Simulation summary

Calculations on orthorhombic SnClI (Pnma, orthorhombic) (uniaxial strain ε = -1% along [010]) with HSE06@PBE yield a calculated minimum vertical band gap of 3.139 eV.
Calculations on triclinic C4H5N3O5 (P-1, triclinic) with HISS yield a calculated minimum vertical band gap of 3.919 eV.
Calculations on trigonal In2Ge2O5 (P-3m1, trigonal) with SCAN0 yield a calculated minimum vertical band gap of 2.017 eV and a median optical transition energy E_med of 6.400 eV.
With DFT-LDA, we obtain for orthorhombic Mg2AgF5 (Cmcm, orthorhombic) a calculated minimum vertical band gap of 1.766 eV.
Calculations on rhombohedral Ge4SnS3Te2 (R3m, rhombohedral) with r²SCAN+rVV10 yield a calculated minimum vertical band gap of 0.551 eV.
With PBE0, we obtain for tetragonal BaLa2MnS5 (I4/mcm, tetragonal) ((101)-layered antiferromagnetic order) a calculated minimum vertical band gap of 3.034 eV and a largest local spin magnetic moment μ_spin of 4.322 Bohr magnetons. In the lab, BaLa2MnS5 (I4/mcm) shows an ordered moment of 4.21 μB (for Mn, at 7 K, by neutron diffraction, on a powder).
Calculations on monoclinic C5H10N2O5 (C2/c, monoclinic) (under an applied pressure of 0.5 GPa) with DD-r²SCANH yield a calculated minimum vertical band gap of 8.961 eV.
Calculations on monoclinic C6H8O5 (P2/c, monoclinic) (under an applied pressure of 2 GPa) with HSE06+D3 yield a calculated minimum vertical band gap of 4.286 eV.
With HSE06 hybrid DFT, we obtain for tetragonal CaMgGe2P4 (I-4, tetragonal) a calculated minimum vertical band gap of 1.759 eV and a directionally averaged hole effective mass (harmonic mean) of 0.377 m_0.
With rVV10+U, we obtain for tetragonal Pb2SnSiP4 (I-4, tetragonal) a calculated minimum vertical band gap of 0.412 eV.
With TASK, we obtain for tetragonal LuScCu2O2Se2 (P4mm, tetragonal) (under an applied pressure of 5 GPa) a calculated minimum vertical band gap of 2.475 eV.
Calculations on cubic LiLuNiPb (F-43m, cubic) ((001) in-plane biaxial strain of +0.5%) with HSE06 hybrid DFT (remark: doubtful: the k-points may have missed a band edge, or a crossing of bands) yield a calculated minimum vertical band gap of 1.001 eV.
With HSE06 hybrid DFT, we obtain for trigonal InAlPAs (P3m1, trigonal) a calculated minimum vertical band gap of 1.622 eV and a directionally averaged hole effective mass (harmonic mean) of 0.239 m_0.
With DFT-LDA, we obtain for trigonal Sn3Br2I4 (P-3m1, trigonal) (under an applied pressure of 4 GPa) a calculated minimum vertical band gap of 1.158 eV.
With HSE06@PBE, we obtain for MgInBr3 (Pnma) a calculated minimum vertical band gap of 2.967 eV.
Calculations on trigonal HgMg7S6Se2 (P3m1, trigonal) with PBEsol+U yield a calculated minimum vertical band gap of 1.309 eV.